Computed values

triclinic C4H6O2Se2 (No. 2) by HSE06+D3 -> volume 12 Å³/atom
monoclinic In3 Ir4 Sn3 (No. 10) by rMS-RPBEl -> volume 19 Å³/atom
LiHgPS4 (I-4) by DFT-PBEsol -> volume 23 Å³/atom
tetragonal Al3 In1 Ir4 Rh4 Zn4 (No. 111) by DFT-PBEsol -> volume 14 Å³/atom
rhombohedral Au2 Ga1 Rh1 Sc4 (No. 166), at 6 GPa by DFT-r2SCAN -> volume 18 Å³/atom
rhombohedral Cd1 F6 Pb1 (No. 148) by DFT-PBEsol -> volume 12 Å³/atom
tetragonal F1 O3 Sc1 Sr2 (No. 129) by WC -> volume 15 Å³/atom
K4Li2AlGaP4 (I222), +1.5% biaxial strain in the (001) plane by DFT-HSE06 -> volume 24 Å³/atom
hexagonal SrNiO3 (No. 194), at 6 GPa by DFT-PBEsol -> volume 11 Å³/atom
tetragonal ordered Mg0.5Cd0.5O (No. 123) by vdW-DF2 -> volume 13 Å³/atom
SiW2AlC2 (P63/mmc) by SevenNet-l3i5 (machine-learned potential) -> volume 12 Å³/atom
monoclinic Ge1 Te3 Tl1 (No. 11), at 1 GPa by PET-OMat-S (machine-learned potential) (remark: doubtful: the cells may differ in a second way, such as a distortion that only some of them made, so their differences needn't come from the stated change) -> volume 31 Å³/atom
monoclinic Cl2 Cr1 H4 O2 (No. 12), spins parallel by OFR2 (remark: doubtful: the cell isn't fully relaxed) -> volume 12 Å³/atom
PtAgF6 (R-3), +1% uniaxial strain along [1-100] by DFT-r2SCAN -> volume 14 Å³/atom
Ag2Sb2MnS6 (C2/m) by r2SCAN+rVV10 -> volume 21 Å³/atom
tetragonal Pb1 S1 (No. 139) by rev-vdW-DF2 -> volume 26 Å³/atom; vs observed: Pb1 S1 (Fm-3m): volume = 26.15 Å³/atom (diffraction)
C16H10ZnN4S4 (C2) by r2SCAN+D3(BJ)-ATM -> volume 12 Å³/atom
Hf3Si3N8 (C2) by DFT-r2SCAN -> volume 12 Å³/atom
MnTcF6 (Fm-3m), spins alternating (111) planes by DFT-PBEsol (remark: doubtful: a missing or small moment may come from starting with too little spin, or none) -> volume 16 Å³/atom
GaAlSbAs (Pmm2) by PET-OMat-S (machine-learned potential) -> volume 27 Å³/atom
Y2Cr2C3 (C2/m) by DFT-HSE06 -> volume 13 Å³/atom
Ta5Cr2 (R-3m), +0.75% biaxial strain in the (0001) plane by optPBE-vdW -> volume 17 Å³/atom
cubic Mo1 Nb2 Ta1 (No. 225) by HSEsol -> volume 17 Å³/atom
monoclinic C2H6Zn (No. 14), at 1 GPa by r2SCAN+D3(BJ) -> volume 9 Å³/atom; vs observed: C2H6Zn (P21/c) at ambient pressure: volume = 10.61 Å³/atom (150 K, diffraction)
orthorhombic F5 N2 P1 (No. 71) by rev-vdW-DF2 (remark: doubtful: two programs disagree under rev-vdW-DF2) -> volume 15 Å³/atom
orthorhombic Ba4 I2 S1 Te1 (No. 74) by DFT-PBEsol -> volume 39 Å³/atom
trigonal Ni1 Sb4 Te7 (No. 164) by r2SCAN+rVV10 -> volume 30 Å³/atom
Mg2VPN4 (Fmm2) by MACE-MPA-0 (machine-learned potential) -> volume 12 Å³/atom
Nb2Mn3Al (Cmmm) by PET-OMat-S (machine-learned potential) -> volume 14 Å³/atom
orthorhombic Ca2 Gd1 Ir1 (No. 63) by DFT-PBEsol -> volume 28 Å³/atom
monoclinic Al1 Cu1 Hg2 Se4 (No. 8), +2% uniaxial strain along [001] by DFT-PBEsol -> volume 25 Å³/atom
Xe (Fm-3m) by DFT (LDA) -> volume 49 Å³/atom